1. WS2 (P63/mmc, no. 194), under uniaxial strain of -1% in the [11-20] direction: PBE+D3(BJ) energy difference ΔE with respect to the unstrained lattice 1.346 meV per atom, axial stress under uniaxial loading (tensile positive) -2.505 GPa
2. ZrGeO4 (P2/c, no. 13): PBEsol+U effective mass of electrons 1.57 m_e
3. SnSi7C8 (R3m, no. 160): PBE effective mass of electrons 0.45 m_e
4. t-HfO2, at p = 4 GPa: LDA V/N 10 Å³ per atom; vs observed: HfO2 (P21/c) at ambient pressure: volume 11.53 Å³/atom (diffraction)
5. rutile NiF2 (P42/mnm), +1% biaxial strain in the (001) plane: LDA (remark: doubtful; without LO-TO splitting) highest Γ-point phonon frequency 446 1/cm
6. CdCaAsI (Pmm2, no. 25), cell parameters taken from CaMgAsI: PBEsol effective mass of electrons 0.21 m_e
7. ZrAuSiAs (P4/nmm), on the lattice of ZrCuSiAs: PBEsol mean distance to the closest neighbouring atom 2.612 angstrom, mean bond length between the Au site and its 8 nearest neighbours 2.671 angstrom
8. SnSi2Ge3 (P3m1, no. 156): r²SCAN elastic stiffness coefficient c44 45.50 GPa, Poisson's ratio νH in the Hill approximation 0.210, empirical-model Hv 7.750 GPa, vL (polycrystal) 5.516 km/s, vt (polycrystal) 3.342 km/s, Debye temperature from elastic constants 383.1 K
9. CuTi (P4/nmm, no. 129), -4.5% (001) biaxial strain: EAM (force field) lowest optical phonon frequency at Γ (imaginary shown as negative) 163.2 1/cm
10. Sn2Ag3Co3 (Pmm2, no. 25): PBE net magnetic moment μ 0.5 μ_B/atom
11. As2O5 (Fdd2, no. 43), +2.4% (100) biaxial strain: MACE-MPA-0 (machine-learned potential) energy difference ΔE with respect to the unstrained lattice 2.213 meV per atom, mean biaxial stress (tension positive) 0.855 GPa
12. zinc-blende CdTe (F-43m, no. 216): LDA V/N 33 Å³ per atom; vs observed: volume 34.01 Å³/atom (diffraction)
13. Sn2Mg3CdO8 (Imm2, no. 44): MACE-MPA-0 (machine-learned potential) V/N 13 Å³ per atom
14. Cu5IrWTi3 (Amm2, no. 38): PBEsol V/N 13 Å³ per atom
15. SnGeBi4Se8 (C2/m): LDA (remark: doubtful: the gap is so narrow that the bands may be inverted) effective mass of electrons 0.12 m_e
16. GaS, two-dimensional (2D) nanosheet, -3% equibiaxial in-plane strain: CHGNet 0.3.0 (machine-learned potential) (remark: without LO-TO splitting) highest Γ-point phonon frequency 302 1/cm